CaAuAs in #187; HSE12; DOS within ~0.2 eV of EF: 0.151 states/eV per atom; mean Fermi velocity ⟨vF⟩: 6.192 10⁵ m/s
Hf3Ni3Ge2Si in #189; PBEsol; DOS within ~0.2 eV of EF: 0.502 states/eV per atom
ordered AuBTe0.25S0.25Se1.5 in #1; PET-OMAD-S (machine-learned potential); volume: 18.4 Å3/atom
Ag2MgC2O6 in R-3; rSCAN; enthalpy of formation: -1.49 eV atom⁻¹
B4 MgS; r2SCAN; volume: 22.7 Å3/atom; vs measured: MgS (Fm-3m): volume = 17.61 Å³/atom (diffraction)
Ag2ZnSnS4 in #121, pressure: 4.5 GPa; PBEsol; volume: 20.9 Å3/atom
Zr2CoIn8 in P4/mmm; rVV10 (remark: doubtful: it includes the strain energy of another functional's geometry); enthalpy of formation: -0.09 eV atom⁻¹
PtNO2F6 in #65; r2SCAN-L; net magnetic moment μ: 0.10 μ_B/atom
CuBSSe in Cc, +1.6% biaxial strain in the (100) plane; mBJ; calculated Eg: 1.95 eV
ordered Cs0.5Na0.5BiTi2O6 in #38, biaxial ε∥ = -0.5%, (001) plane; r2SCAN; calculated Eg: 2.94 eV
Ta3Mo4 in #160; PET-OMat-S (machine-learned potential); enthalpy of formation: -0.13 eV atom⁻¹
MgK2SiSe4 in #121; PET-OMat-S (machine-learned potential) (remark: doubtful: the cell is unstable against strain in DFT); single-crystal elastic constant C11: 29.60 GPa; single-crystal elastic constant C12: 26.16 GPa; single-crystal elastic constant C13: 18.51 GPa; single-crystal elastic constant C33: 60.13 GPa; single-crystal elastic constant C44: -11.53 GPa